CsAg2PS4 [C2/c, No. 15]; r2SCAN+rVV10; ΔE_f -0.58 eV atom⁻¹
NaGeCl3 [R3c]; r²SCAN; ΔE_f -1.36 eV atom⁻¹
rubidium sodium lead telluride (RbNaPb2Te3) [R3m, No. 160]; r²SCAN; ΔE_f -0.75 eV atom⁻¹
NaSc(SO4)2 [P3, No. 143]; r2SCAN+rVV10; ΔE_f -2.17 eV atom⁻¹
PdH [P63mc]; r²SCAN; ΔE_f -0.09 eV atom⁻¹
intermetallic LiPtAl [F-43m, No. 216]; r²SCAN; ΔE_f -0.66 eV atom⁻¹
Cs2AuOH [P21/m, No. 11]; r2SCAN+rVV10; ΔE_f -0.97 eV atom⁻¹
SrCd2P2 [P-3m1]; r2SCAN+rVV10; ΔE_f -0.75 eV atom⁻¹
strontium zinc tantalum oxide (Sr3ZnTa2O9) [P4/mmm, No. 123]; r²SCAN; ΔE_f -3.03 eV atom⁻¹
sodium tungsten nitride (Na3WN3) [Cc, No. 9]; r²SCAN; ΔE_f -0.61 eV atom⁻¹ [measured: formation enthalpy -358.7 kJ/mol (high-temperature calorimetry)]
zirconium nickel antimonide (Zr5NiSb3) [P63/mcm, No. 193]; r²SCAN; ΔE_f -0.80 eV atom⁻¹
Si17N21 [C2/m, No. 12]; r²SCAN; ΔE_f -1.17 eV atom⁻¹
potassium barium niobium oxide (KBa2Nb3O10) [Cmcm, No. 63]; r²SCAN; ΔE_f -3.04 eV atom⁻¹
CaAlSiH [P3m1, No. 156]; r2SCAN+rVV10; ΔE_f -0.48 eV atom⁻¹
Rb3RhH6 [Fm-3m]; r²SCAN; ΔE_f -0.39 eV atom⁻¹
intermetallic Mg5Ga3Sn [Amm2, No. 38]; r²SCAN; ΔE_f -0.10 eV atom⁻¹
RbBi2Br7 [P-1]; r2SCAN+rVV10; ΔE_f -1.07 eV atom⁻¹
(CF4)(ClF) [R3m, No. 160]; r2SCAN+rVV10; ΔE_f -1.56 eV atom⁻¹
Ca2NiCd [Cmcm]; r²SCAN; ΔE_f -0.08 eV atom⁻¹
Zr3Be3Si2B [P-62m]; r²SCAN; ΔE_f -0.74 eV atom⁻¹
rubidium lithium cobalt fluoride (Rb2LiCoF6) [P-3m1, No. 164]; r2SCAN+U; ΔE_f -2.77 eV atom⁻¹
potassium magnesium titanium oxide (K2MgTiO4) [P2/m, No. 10]; HSE06; ΔE_f -2.42 eV atom⁻¹
Nb4Fe4Si7 [I4/mmm]; r²SCAN; ΔE_f -0.53 eV atom⁻¹
intermetallic BaPt2Bi2 [I4/mmm, No. 139]; PBEsol; ΔE_f -0.50 eV atom⁻¹
Tl5Se2Cl [I4/mcm]; r2SCAN+rVV10; ΔE_f -0.63 eV atom⁻¹ [measured: Tl5Se2Cl (phase not stated): formation enthalpy -421.6 kJ/mol, or -0.5462 eV/atom (298 K, EMF)]
Zr2BCl [P63/mmc]; PBEsol; ΔE_f -1.05 eV atom⁻¹
PbC4O4 [I4/mcm, No. 140]; r2SCAN+rVV10; ΔE_f -0.74 eV atom⁻¹
Zn8I2O15 [P-31m, No. 162]; r²SCAN; ΔE_f -1.04 eV atom⁻¹
O3-type KCrO2; r2SCAN+U+rVV10; ΔE_f -2.16 eV atom⁻¹
Cs2BrCl5 [P21/c, No. 14]; HSE06; ΔE_f -1.12 eV atom⁻¹
silver oxide (Ag3O) [R-3, No. 148]; r²SCAN; ΔE_f -0.09 eV atom⁻¹
potassium iridium arsenide (KIrAs) [P4/nmm, No. 129]; r²SCAN; ΔE_f -0.47 eV atom⁻¹